DFT results

beta-Si3N4 (No. 176)
functional: GGA-PBE
remark: doubtful: it includes the strain energy of another functional's geometry
heat of formation: -1.15 eV atom⁻¹
measured: formation enthalpy = -828 kJ/mol (powder, 298.15 K, fluorine combustion calorimetry)

Ti-Pd-Zn compound Ti2PdZn (No. 123)
functional: GGA-PBEsol
heat of formation: -0.36 eV atom⁻¹

nickel boride (Ni4B3) (No. 15)
functional: PBE+rVV10L
remark: doubtful: it includes the strain energy of another functional's geometry
heat of formation: -0.29 eV atom⁻¹
measured: Ni4B3 (orthorhombic, Pnma): formation enthalpy = -179.1 kJ/mol (298 K)

TiPtS2Se2 (No. 156)
functional: PBE+D3(BJ)
heat of formation: -0.83 eV atom⁻¹

Pb2TiZrO6 (P4/mmm)
functional: SevenNet-l3i5 (machine-learned potential)
heat of formation: -2.32 eV atom⁻¹

CeZr (R-3m)
functional: PET-OMat-S (machine-learned potential)
heat of formation: 0.12 eV atom⁻¹

LiSbBr4 (No. 166)
functional: PBE+D3(BJ)
heat of formation: -0.85 eV atom⁻¹

SnGeTe2 (Fd-3m)
functional: GGA-PBE
heat of formation: -0.17 eV atom⁻¹

As2Te2ClI (No. 156)
functional: PBE+D3(BJ)
heat of formation: -0.32 eV atom⁻¹

Zr-Ta-Cu compound ZrTaCu2 (No. 99)
functional: r²SCAN
remark: doubtful: it includes the strain energy of another functional's geometry
heat of formation: 0.07 eV atom⁻¹

WMo2N3 (P-3m1)
functional: LDA
heat of formation: -0.99 eV atom⁻¹

indium gallium aluminum nitride (In3GaAl2N6) (No. 156)
functional: optB88-vdW
remark: doubtful: it includes the strain energy of another functional's geometry
heat of formation: -0.54 eV atom⁻¹